Task: estimate the LDA result for the (100) surface of alpha-RbAlF4 (space group P4/mbm) (10.4 Å film).
Answer: CBM depth below vacuum 1.9 eV

Task: estimate the r²SCAN result for LaGeSi (space group No. 119).
Answer: density of states within about 0.2 eV of the Fermi energy 0.413 states/eV per atom

Q: What does LDA give for LaYTa₂O₈ (space group No. 3)?
A: The calculated density is 7.943 g/cm³, the nearest-neighbor distance averaged over all atoms is 1.981 Å, the lattice parameter a is 5.163 Å, the cell parameter along the b axis is 5.484 Å, the unit cell dimension c is 5.338 Å and the conventional unit-cell parameter β is 96.98 degrees.

Task: estimate the PET-OMat-S (machine-learned potential) result for Si₃GeC₂ (space group No. 6).
Answer: ΔHf 0.3 eV atom⁻¹

Task: estimate the LDA result for a (100)-oriented PtNi₆ surface (space group No. 12) (9.9 Å thick layer).
Answer: nearest-neighbor distance averaged over all atoms 2.400 Å, film thickness (nucleus to nucleus) 9.133 Å and shortest interatomic distance 2.368 Å

Q: What does PBEsol give for the (11-20) surface of GeSi4C (space group P3m1) (7.3 Å film)?
A: The surface energy per unit area is 1.2 J/m².

Task: estimate the PBEsol result for the (11-20) surface of Zn2STe (space group R3m) (8.1 Å film).
Answer: ionization potential (IP) 5.5 eV

Q: What does PBE give for a (100)-oriented Sr₂CuO₂Br₂ surface (space group No. 139) (8.0 Å thick layer)?
A: The surface energy per unit area is 0.7 J/m².

Q: What does LDA give for a (112̄0)-oriented In₂AlPSb₂ surface (space group No. 156) (8.7 Å thick layer)?
A: The ionization potential (IP) is 5.0 eV.

Q: What does LDA give for Mg₂SnSiN₄ (space group No. 7)?
A: The calculated energy band gap is 2.5 eV.

Q: What does PW91 give for boron substituting for silicon (site 2 of 4) in CSi₇ (space group No. 115) (1 of 28 replaced)?
A: The density of states within about 0.4 eV of the Fermi energy is 0.116 states/eV per atom.

Q: What does PBE0@PBE give for a nanosheet of SnSSe (space group No. 12) (2L)?
A: The calculated lowest direct bandgap is 2.538 eV.

Task: estimate the HSE06 result for the (100) surface plane of matlockite (PbFCl) (space group No. 129) (10.2 Å thick layer).
Answer: calculated lowest direct bandgap 4.704 eV
Measurements on bulk PbFCl (P4/nmm) find an optical gap of 4.59 eV (single crystal, transmission edge).

Task: estimate the LDA result for lead substituting for tin in Ti₂CSn MAX phase (1 of 8 replaced).
Answer: density of states within about 0.4 eV of the Fermi energy 0.493 states/eV per atom

Q: What does r²SCAN give for phosphorus substituting for germanium (site 9 of 12) in Ge₃C (space group No. 160) (8.33% P substitution)?
A: The lattice parameter a is 3.646 Å, the unit cell dimension c is 70.95 Å, the average distance from the dopant site to its 4 nearest neighbors is 2.058 Å and the ΔV/V (per-atom volumes) is -1.099 %.

Q: What does WC give for the (100) surface of W2MoSi6 (space group Fmmm) (9.1 Å film) (remark: doubtful: it includes the strain energy of another functional's geometry)?
A: The surface energy per unit area is 2.6 J/m².